Simulation summary

| compound | symmetry | case | lab value | method | remark | result |
|---|---|---|---|---|---|---|
| Ti4N3 | I4/mmm | - | - | AM05 | - | average DOS within approximately ±0.4 eV of the Fermi level 0.525 states/eV per atom |
| La₃Bi₂Se(101̄0) surface | P3̄m1, trigonal | 11.7 Å film | - | GGA-PBEsol | - | E_surf 1.26 J m⁻² |
| ordered Ba₂CaSn₀.₅Ge₀.₅Te₄ | C2/m, monoclinic | - | - | GGA-PBEsol | - | ΔE_f -1.30 eV/atom |
| Al2B6P2Sb5As | Cm | - | - | HSE | - | average DOS within approximately ±0.4 eV of the Fermi level 0.054 states/eV per atom |
| Sc4Ni2GaGe4 | C2/m | - | - | r²SCAN | - | calculated VBM–CBM gap 0.00 eV |
| Heusler ScCu₂Al | - | Cu_Al⁰ defect, 32-atom cell, from the pure elements | - | r²SCAN | - | defect formation energy 1.41 eV |
| Y2IrNi | Fm-3m | (110) surface, 11.9 Å film | - | GGA-PBEsol | - | work function φ 3.43 eV |
| Nb₅Ru | P4/mmm, tetragonal | Va_Ru⁰ defect, 24-atom cell, Nb-rich | - | HSE | doubtful: it includes the strain energy of another functional's geometry | defect formation energy 2.45 eV |
| α-zinc orthovanadate | - | P_Zn defect (site 1 of 2), 1 in 6 | undoped Zn3V2O8 (Cmce): band gap 2.96 eV (powder, UV-vis absorption edge with integrating sphere) | DD-RSH-CAM | doubtful | calculated maximum gap around the Fermi energy 1.770 eV |
| UNiO4 | Imma | - | - | r²SCAN | - | maximum spin magnetic moment on a single atom 1.651 Bohr magnetons |
| SrMgAg5 | I-4m2 | (100) surface, 3.6 Å film | - | r2SCAN+SOC | - | average DOS within approximately ±0.2 eV of the Fermi level 0.377 states/eV per atom |
| yttrium niobate (YNbO₄) | P2/c, monoclinic | (010)-oriented surface, 10.8 Å film | - | HSEsol | - | E_vac − E_VBM 8.18 eV |
| Ti5MoBi2 | I4/mmm | - | - | SCAN+rVV10 | - | average DOS within approximately ±0.4 eV of the Fermi level 0.873 states/eV per atom |
| SrCaMgAsSb | Cmc21 | (110) surface, 8.7 Å film | - | r²SCAN | - | electron affinity (EA) 2.06 eV |
| Ti₂Pd₂In(100) surface | P4/mbm, tetragonal | 3.7 Å film | - | PET-MAD-S 1.6 (machine-learned potential) | - | E_surf 1.66 J m⁻² |
| HfPdCuGa | F4̄3m, cubic | - | - | r2SCAN+SOC | - | mean atomic volume 15.4 Å³/atom |
| Hf₂SnS₅Se | - | Va_Hf⁰ defect (next to 6 S) in a sheet, 27-atom cell | - | GGA-PBEsol | doubtful | electron affinity (EA) 5.18 eV |
| TiNb₂Ru₄Al | R3̄m, rhombohedral | Va_Ti⁰ defect, 32-atom cell | - | r²SCAN | - | average outward movement of the atoms coordinating the defect site 0.007 Å; largest atomic shift in the host crystal 0.062 Å |
| Ti₆Ru₇Al₁₆ | Fm3̄m, cubic | Va_Ru⁰ defect (site 2 of 2), 29-atom cell, from the pure elements | - | LAK | doubtful: it includes the strain energy of another functional's geometry | defect formation energy 2.24 eV |
| B20 nickel monosilicide | - | Ge_Si defect, 1 in 16 | - | r2SCAN+rVV10 | - | average DOS within approximately ±0.4 eV of the Fermi level 0.332 states/eV per atom |
| nickel molybdate (NiMoO₄) | Cmcm, orthorhombic | (110)-oriented surface, 4.7 Å film | bulk NiMoO4 (C2/m): optical gap 2.81 eV (powder, UV-Vis diffuse reflectance) | r2SCAN+rVV10 | - | calculated VBM–CBM gap 1.75 eV |
| α-technetium trichloride | - | Ru_Tc defect, 1 in 6 | - | HSE06+D3(BJ) | doubtful: the cells may be in different spin or electronic states, so their differences needn't come from the stated change | calculated maximum gap around the Fermi energy 1.653 eV; calculated energy separation between the highest filled and lowest empty states 1.653 eV; maximum spin magnetic moment on a single atom 1.299 Bohr magnetons |
| IrCoGe₂(110) surface | Fm3̄m, cubic | 6.3 Å film | - | HSE | - | work function φ 4.67 eV |
| rock-salt YSe | Fm-3m | neutral Y interstitial, 32-atom cell, Se-rich | - | PET-MAD-S 1.6 (machine-learned potential) | - | defect formation energy 9.92 eV |